crystal; symmetry; system; experiment; theory; remark; result
RaCaScSbO₆; F4̄3m; -; -; r²SCAN; -; E_f -2.87 eV/atom
HfRhCuAl; F4̄3m; -; -; r²SCAN; -; "DOS near EF (about ±0.2 eV) 0.551 states/eV per atom; mean Fermi speed 4.475 10⁵ m/s"
Cu3Au-type NbIr₃; -; Mg_Ir center, 1 in 24; -; HSE; doubtful: it includes the strain energy of another functional's geometry; energy of substitution 1.47 eV
PdAg₂; I4/mmm; -; -; r²SCAN; -; "DOS near EF (about ±0.2 eV) 0.335 states/eV per atom; mean Fermi speed 9.304 10⁵ m/s"
(1 0 0) VAlO₃ surface; P2₁/m; 9.8 Å film; -; r2SCAN+D3(BJ)-ATM; "not the ground state; doubtful: it includes the strain energy of another functional's geometry"; specific surface energy 1.72 J/m^2
TaWMo₅; I4mm; neutral v_W center, 35-atom cell; -; r²SCAN; -; "mean radial displacement of the defect's first coordination shell (positive outward) -0.022 angstrom; largest atomic shift in the host crystal 0.030 angstrom"
CdP2; Pna21; Au substituting for Cd, 1 in 8; -; LDA; doubtful: it includes the strain energy of another functional's geometry; energy of substitution 0.83 eV
Rh₅PdSe₈; F222; I_Se center (next to 1 Pd and 3 Rh), 1 in 16; -; OFR2; doubtful: it includes the strain energy of another functional's geometry; energy of substitution 0.57 eV
HgZn₃S₄; R3m; neutral v_S center (site 4 of 8), 48-atom cell; -; GGA-PBEsol; -; "theoretical widest band gap in the vicinity of the Fermi level 0.430 eV; theoretical E_LUMO − E_HOMO 0.430 eV"
(1 1 0) Pb₆S₅Te surface; P2/m; 3.7 Å film; -; LDA; -; ionization energy 4.43 eV
Na2TaNbSe3Te; Cm; -; -; GGA-PBEsol; doubtful; hole effective mass mh* harmonically averaged over directions 0.780 m0
ferroelectric RDP (rubidium dihydrogen phosphate); -; neutral v_Rb center, 32-atom cell; -; r2SCANh; -; "theoretical widest band gap in the vicinity of the Fermi level 6.034 eV; theoretical E_LUMO − E_HOMO 0.314 eV; total magnetic moment per cell 1 Bohr magnetons; largest local magnetic moment (spin contribution) 0.224 Bohr magnetons"
Ag2HgSnS3Te; Cm; (010) surface, 12.3 Å film; -; HISS; -; theoretical direct gap Eg,dir 2.071 eV
Ta₆CrRu; I4/mmm; -; -; MACE-MPA-0 (machine-learned potential); -; E_f -0.14 eV/atom
rock-salt InP; Fm-3m; -; -; MS0; -; DOS near EF (about ±0.4 eV) 0.472 states/eV per atom
Sr₆LiMgIn₄; C2/m; -; -; HSE; -; theoretical band gap Eg 0.00 eV
AcHO2; P21/m; (100) surface, 17.3 Å film; -; HSE; -; "separation of the film's two opposite outermost atomic planes 17.16 angstrom; shortest interatomic distance 0.959 angstrom"
Au2CuSn; R3m; Pd substituting for Au (10-fold site), 1 in 16; -; r²SCAN; -; DOS near EF (about ±0.4 eV) 0.327 states/eV per atom
Cd2Zn3S2Te3; R3m; -; -; GGA-PBEsol; -; incompressibility 52 GPa
Ga₂AlN₂P; Imm2; neutral P_N center, 30-atom cell; -; B3LYP; -; "theoretical widest band gap in the vicinity of the Fermi level 1.789 eV; theoretical E_LUMO − E_HOMO 1.789 eV"
HgTl₂SnI₄; C2/m; Mg_Tl center, 16.7% Mg; -; HSE; -; "theoretical widest band gap in the vicinity of the Fermi level 2.056 eV; theoretical E_LUMO − E_HOMO 0.000 eV"
CaAu₆Ga₂; P3̄1m; neutral v_Ga center, 27-atom cell; -; r²SCAN; -; "mean radial displacement of the defect's first coordination shell (positive outward) 0.004 angstrom; largest atomic shift in the host crystal 0.217 angstrom"
BaAg2VSeS3; P1; -; -; SevenNet-l3i5 (machine-learned potential); -; θD from the mean sound velocity 172.7 K
Ca₂CdI₆; C2/m; -; -; LDA; -; "theoretical widest band gap in the vicinity of the Fermi level 2.202 eV; theoretical E_LUMO − E_HOMO 2.202 eV"
(1 0 0) Ca₂Pd₃Sb₂ surface; C2/m; 5.0 Å film; -; GGA-PBEsol; doubtful; DOS near EF (about ±0.2 eV) 0.723 states/eV per atom
In₃N₂As; P3m1; P_N center (site 1 of 2), 1 in 8; -; HSE; -; DOS near EF (about ±0.4 eV) 0.095 states/eV per atom
MgCdO2; Pmmn; (010) surface, 4.5 Å film; -; r2SCAN+D3(BJ); -; EA 3.25 eV
CeS2; P4/nmm; -; CeS2 (Pnma): volume 22.42 Å³/atom (diffraction); r²SCAN; -; mean atomic volume 21.3 Å³ per atom
Ga₂Sn₂Bi; P4/mbm; -; -; r2SCAN+SOC; -; DOS near EF (about ±0.2 eV) 0.410 states/eV per atom
(0 1 0) SnGe₂SeTe₂ surface; Cm; 6.3 Å film; -; GGA-PBEsol; -; ionization energy 4.61 eV
TiSe2; C2/m; In substituting for Ti, 1 in 12; -; r2SCAN+D3(BJ)-ATM; -; DOS near EF (about ±0.4 eV) 0.200 states/eV per atom
Y₃Ag₂Si₄; C2/m; Ge_Si center (next to 2 Ag and 1 Si), 1 in 12; -; HSE12; -; DOS near EF (about ±0.4 eV) 0.256 states/eV per atom